Calculated properties

Compound  Symmetry  System  Method  Remark  Result  observed
orthorhombic In₂STe  Ima2  -  DFT-LDA  -  formation energy per atom -0.38 eV atom⁻¹  -
orthorhombic GeSi  Pmma  +3.6% axial strain in the [001] direction  PET-MAD-S 1.6 (machine-learned potential)  -  average volume per atom 21.7 Å^3/atom  -
rutile titanium(IV) oxide  -  -  B3LYP  -  calculated direct gap Eg,dir 3.640 eV  smallest direct gap 3.2 eV (rutile)
AgBi2S3Br  P21/m  +1.2% uniaxial strain along [100]  SevenNet-0 (machine-learned potential)  -  average volume per atom 24.9 Å^3/atom  -
orthorhombic MoO₆W  Pmc2₁  (001) biaxial strain, ε = +1%  rev-vdW-DF2  -  calculated VBM–CBM gap 1.51 eV  -
tetragonal BaHf₂O₆Pb  P4/mmm  -  HSE06@PBE  -  calculated direct gap Eg,dir 4.952 eV  -
monoclinic aluminium trichloride  C2/m  -  PBE+D3(BJ)  -  calculated direct gap Eg,dir 5.200 eV  -
orthorhombic BaCaO₆Ti₂  Pmm2  +1.5% axial strain in the [010] direction  GGA-PBE  -  average volume per atom 12.9 Å^3/atom  -
rhombohedral PtRh  R3̄m  +1.2% [11̄00]/[112̄0] shear strain  PET-OMAD-S (machine-learned potential)  -  E_strained − E_unstrained 0.789 meV/atom; shearing stress (τ) 1.485 GPa  -
tetragonal PtY₂Zn  P4/mmm  (001) biaxial strain, ε = +0.5%  SevenNet-l3i5 (machine-learned potential)  -  average volume per atom 22.5 Å^3/atom  -
hexagonal NbS₈W₃  P6̄m2  -  LDA+SOC  doubtful  N(E) within ~0.4 eV of EF 0.190 states/eV per atom  -
monoclinic C₈Si₇Sn  Cm  -1.5% axial strain in the [001] direction  DFT-LDA  -  effective mass of electrons 0.35 m0  -
In3B5N8  P3m1  -  PBE+D3(BJ)  -  density 4.660 g/cm3; average distance from each atom to its closest neighbor 1.808 Å; lattice parameter a 2.652 Å; c lattice constant 29.87 Å; average first-shell bond length around the In site 2.283 Å  -
InGaAl2SbAs3  Pm  at 1 GPa  DFT-LDA  -  average volume per atom 24.6 Å^3/atom  -
cubic metallic silver  Fm3̄m  -  GGA-PBE  -  average volume per atom 17.9 Å^3/atom  volume 16.87 Å³/atom (diffraction)
hexagonal molybdenum diboride  P6₃/mmc  (112̄0) biaxial strain, ε = +3%  PET-OMat-S (machine-learned potential)  -  average volume per atom 9.9 Å^3/atom  unstrained MoB2 (P6/mmm): volume 8.36 Å³/atom (diffraction)
tetragonal B₂Mo₅Si  I4/mcm  -  TPSS  -  N(E) within ~0.4 eV of EF 0.622 states/eV per atom  -
hcp gold  P6₃/mmc  -  PBEsol+D3  doubtful  N(E) within ~0.2 eV of EF 0.318 states/eV per atom  -
tetragonal BCoGeMn₂  I4/mcm  -  GGA-PBE  -  net magnetization 0.45 μB per atom  -
SbScSe₂Te  -  2D sheet  SevenNet-0 (machine-learned potential)  without LO-TO splitting  highest-frequency Γ mode without LO–TO splitting 224 cm^-1  -
monoclinic Ge₁₅Si  Pm  P = 3 GPa  GGA-PBEsol  -  average volume per atom 21.9 Å^3/atom  -
orthorhombic MgO₄Zn₃  Amm2  (010) biaxial strain, ε = -2.4%  PBE+D3(BJ)  -  average volume per atom 12.3 Å^3/atom  -
SnPt2Se6  -  sheet  GGA-PBE  -  ionization potential (IP) 5.42 eV  -
tetragonal CuO₄Sn₂Zn  P4mm  -  rVV10  -  N(E) within ~0.2 eV of EF 0.250 states/eV per atom  -